DFT results

Formula & Space group & System & observed & Method & Volume [Å³/atom] \\
\hline
rhombohedral ZnIrF$_6$ & R-3, No. 148 & - & - & r2SCAN+rVV10 & 12.0 \\
trigonal BaZrP$_2$O$_8$ & P-3m1, No. 164 & - & - & SCAN & 15.2 \\
spinel Si$_3$N$_4$ & - & ε_[001] = +2.4%, uniaxial & unstrained Si3N4 (P63/m): volume = 10.40 Å³/atom (295 K, diffraction) & LAK & 8.4 \\
monoclinic Ta$_2$NbCN$_2$ & Pm, No. 6 & - & - & HISS+SOC & 11.4 \\
antiperovskite Li$_3$SeH & - & - & - & LDA & 11.5 \\
cubic InVO$_4$ & F-43m, No. 216 & - & InVO4 (Cmcm): volume = 13.53 Å³/atom (diffraction) & PBEsol & 26.3 \\
tetragonal Ba$_2$SeTe & P4/mmm, No. 123 & - & - & MS0 & 40.7 \\
cubic Ta$_3$Ru & Pm-3n, No. 223 & - & - & OFR2 & 16.7 \\
orthorhombic InBiO$_4$ & Cmmm, No. 65 & - & - & LDA & 13.1 \\
hexagonal Ta$_4$Ti$_3$ & P6/mmm, No. 191 & - & - & SCAN+rVV10 & 17.2 \\
cubic BaTaO$_3$ & Pm-3m, No. 221 & - & - & LDA & 13.2 \\
CaAg2La & Fm-3m & - & - & PET-OMAD-S (machine-learned potential) & 25.8 \\